{"compound": "Zr2CN", "space_group": "P4/mmm", "system": "+1.2% shear strain between [110] and [001]", "method": "WC", "theoretical Eg [eV]": 0.00}
{"compound": "AlBN2", "space_group": "#164", "method": "LDA", "V/N [Å³ per atom]": 11.8}
{"compound": "Cd2MgSe3", "space_group": "#156", "system": "ε_[1-100] = +3%, uniaxial", "method": "PBEsol", "V/N [Å³ per atom]": 27.6}
{"compound": "anti-CdI2-type dititanium monoxide", "system": "P = 2 GPa", "method": "GFN1-xTB (tight binding)", "V/N [Å³ per atom]": 12.4}
{"compound": "Ga2AlAs3", "space_group": "#44", "system": "ε_[010] = +0.8%, uniaxial", "method": "GFN1-xTB (tight binding)", "V/N [Å³ per atom]": 23.3}
{"compound": "Sc2OSeTe", "space_group": "#8", "method": "LAK", "remark": "doubtful: it includes the strain energy of another functional's geometry", "enthalpy of formation [eV/atom]": -2.07}
{"compound": "TiYAl2O6", "space_group": "#164", "system": "under +4.5% shear between [1-100] and [0001]", "method": "PBE", "mean nearest-neighbor separation [Å]": 1.931, "shortest Al–neighbor distance in the first coordination shell [Å]": 1.857, "d_max from Al to its first coordination shell [Å]": 1.915}
{"compound": "ordered Ba0.5Sr0.5HfO3", "space_group": "#225", "method": "r2SCAN", "theoretical Eg [eV]": 4.19}
{"compound": "CuZn7C2", "space_group": "#123", "method": "PET-OMat-S (machine-learned potential)", "enthalpy of formation [eV/atom]": 0.54}
{"compound": "ordered In1.5Al0.5PBi", "space_group": "#160", "method": "PBEsol", "enthalpy of formation [eV/atom]": 0.01}
{"compound": "indium metal (In)", "space_group": "#139", "method": "PBE", "density of states within about 0.2 eV of the Fermi energy [states/eV per atom]": 0.470, "Fermi-surface average of vF [10⁵ m/s]": 14.32, "directionally averaged bare plasma frequency [eV]": 10.04, "intraband plasma energy for polarisation parallel to the basal plane [eV]": 10.13, "intraband plasma frequency ωp (E ∥ c) [eV]": 9.857, "mean ρ0 × λ over crystal directions [10⁻¹⁶ Ω m²]": 7.510, "expt.": "plasma energy 10.9 eV (unrestricted Drude plus two-Lorentz fit)"}
{"compound": "tritantalum pentanitride (Ta3N5)", "space_group": "#63", "system": "(001)-plane biaxial strain: -3%", "method": "RPBE", "theoretical minimum direct energy gap [eV]": 1.490}
{"compound": "CdSnSTe", "space_group": "#160", "method": "PET-OMat-S (machine-learned potential)", "lowest optical phonon frequency at Γ (imaginary shown as negative) [cm-1]": 42.62}
{"compound": "Hf2ZrSiO8", "space_group": "#160", "method": "PBE", "V/N [Å³ per atom]": 10.4}
{"compound": "VN", "space_group": "F-43m", "method": "GFN1-xTB (tight binding)", "V/N [Å³ per atom]": 9.5, "expt.": "VN (Fm-3m): volume 8.82 Å³/atom (293 K, diffraction)"}
{"compound": "LuBa2Cu3O6", "space_group": "P4/mmm", "system": "-1.6% biaxial strain in the (001) plane", "method": "r2SCAN", "remark": "doubtful: the average over energy may be far from the value at the Fermi level itself, and can even change the other way", "density of states within about 0.4 eV of the Fermi energy [states/eV per atom]": 0.275}
{"compound": "inverse perovskite Sr3PbO", "method": "MACE-MPA-0 (machine-learned potential)", "enthalpy of formation [eV/atom]": -1.52}
{"compound": "TaWO5", "space_group": "#38", "system": "(100)-plane biaxial strain: +4.5%", "method": "PET-OMAD-S (machine-learned potential)", "V/N [Å³ per atom]": 14.6}
{"compound": "Cu2Se", "space_group": "Pn-3m", "system": "at 3 GPa", "method": "r2SCAN", "electron effective mass m* [m_0]": 0.25}
{"compound": "SnSi5C6", "space_group": "#156", "system": "ε_[0001] = -3%, uniaxial", "method": "HSEsol", "theoretical minimum direct energy gap [eV]": 3.265}
{"compound": "Ga2PAs", "space_group": "R3m", "method": "LDA", "transverse sound velocity vt of the polycrystalline aggregate [km/s]": 3.213, "Debye temperature ΘD from the average sound velocity [K]": 386.1}
{"compound": "ordered Cd0.5Zn0.5Ga2O4", "space_group": "#216", "method": "PBE", "remark": "doubtful", "hole eff. mass (directional harmonic avg.) [m_0]": 1.943}
{"compound": "NaO3Cl", "space_group": "#11", "method": "HSE06@PBE", "theoretical minimum direct energy gap [eV]": 6.866}
{"compound": "BaCaCu2Si2", "space_group": "Pmm2", "method": "PET-MAD-S 1.6 (machine-learned potential)", "bulk modulus K [GPa]": 58}